Calculated properties

We ran LDA on NaPbSb in P63mc (remark: doubtful: it relaxed to a cell whose proportions differ from the given one's by over 8%) and found that its average volume per atom is 30 Å^3/atom. When Ge2PbSeTe2 in Immm is calculated with r2SCAN, the average volume per atom is 28 Å^3/atom. When C9H9ClO3 in P21 (at 0.5 GPa) is calculated with rVV10, the average volume per atom is 10 Å^3/atom. Experiment gives C9H9ClO3 (P21) at ambient pressure a volume of 10.29 Å³/atom (122 K, diffraction). When Pt in R-3m is calculated with PET-OMAD-S (machine-learned potential), the average volume per atom is 15 Å^3/atom. As measured, Pt (Fm-3m) has a volume of 15.09 Å³/atom (diffraction). When CoGa4RuSc3 in P-6 (-2.4% biaxial strain in the (0001) plane) is calculated with PBEsol, the average volume per atom is 16 Å^3/atom. When N3WY in P21/m is calculated with PBEsol, the average volume per atom is 15 Å^3/atom. When Tl2Al2Se3S in Pm is calculated with r2SCAN, the average volume per atom is 30 Å^3/atom. We ran PBEsol on Br6OsTl in R-3m (+0.75% uniaxial strain along [11-20]) and found that its average volume per atom is 30 Å^3/atom. We ran PBEsol on InPt2SbTi2 in I-42d (+1.2% biaxial strain in the (001) plane) and found that its average volume per atom is 20 Å^3/atom. We ran r2SCAN+D3(BJ)-ATM on C5H8Cl8Ta2O5 in P21/c and found that its average volume per atom is 16 Å^3/atom. We ran PBEsol on O2PdZn in R-3m and found that its average volume per atom is 11 Å^3/atom. When CdPb4Te2Se3 in Cm is calculated with r2SCAN, the average volume per atom is 31 Å^3/atom. We ran PBEsol on Al2AsCuSe2 in I-4m2 and found that its average volume per atom is 22 Å^3/atom. When Ba4BiBrTe2 in I4/mmm is calculated with r2SCAN, the average volume per atom is 44 Å^3/atom. We ran r2SCAN on Co12Mo2TaW in P-6m2 (+1% biaxial strain in the (0001) plane) and found that its average volume per atom is 12 Å^3/atom. We ran SevenNet-0 (machine-learned potential) on AcAgBi2Li2 in P-3m1 and found that its average volume per atom is 26 Å^3/atom. When GeHfLiRh in F-43m is calculated with HSE06, the average volume per atom is 15 Å^3/atom. When Sr2Ir in C2/m is calculated with HSE12s+SOC, the average volume per atom is 32 Å^3/atom. We ran r2SCAN on Ge3H3O6Sc in R3m (at 6 GPa) and found that its average volume per atom is 12 Å^3/atom. When Ga7N5P2 in I-4m2 (-1% uniaxial strain along [001]) is calculated with PBEsol, the average volume per atom is 13 Å^3/atom. When Ir3MoZr4 in I4/mmm is calculated with r2SCAN, the average volume per atom is 18 Å^3/atom. We ran r2SCAN+D3(BJ) on C6H5NO2 in P-1 and found that its average volume per atom is 9 Å^3/atom. In experiments on C6H5NO2 (P-1), the volume is 9.91 Å³/atom (295 K, diffraction). We ran rev-vdW-DF2 on Ag2F12Mg in P-4m2 and found that its average volume per atom is 15 Å^3/atom. We ran PBEsol on CuMnZn6 in P4/mmm (+1% biaxial strain in the (001) plane) and found that its average volume per atom is 13 Å^3/atom. We ran r2SCAN on Co2Ga4IrPd in C2/m (C2/m order) and found that its average volume per atom is 13 Å^3/atom. When Cr2FeGaN in P4/mmm (+2.4% biaxial strain in the (001) plane) is calculated with MACE-MPA-0 (machine-learned potential), the average volume per atom is 11 Å^3/atom. When O2Ti in P6222 (started as P6222) is calculated with PBEsol, the average volume per atom is 20 Å^3/atom. In the lab, O2Ti (P42/mnm) shows a volume of 10.40 Å³/atom (diffraction). We ran PET-OMat-S (machine-learned potential) on Co9TiVW in R3m (-1.2% biaxial strain in the (11-20) plane) and found that its average volume per atom is 11 Å^3/atom. We ran r2SCAN+D3(BJ) on C18H10Cl2O2S2 in P-1 and found that its average volume per atom is 11 Å^3/atom. In the lab, C18H10Cl2O2S2 (P-1) shows a volume of 11.20 Å³/atom (130 K, diffraction). We ran PET-OMAD-S (machine-learned potential) on AlBaGeH in P3m1 (+1% uniaxial strain along [0001]) and found that its average volume per atom is 21 Å^3/atom. In experiments on unstrained AlBaGeH (P3m1), the volume is 21.32 Å³/atom (300 K, diffraction). We ran r2SCAN on Zr3Ni2Cu in P4/mmm and found that its average volume per atom is 17 Å^3/atom. When D1a Ni4W is calculated with LDA, the average volume per atom is 11 Å^3/atom. Experiment gives Ni4W (I4/m) a volume of 11.67 Å³/atom (diffraction).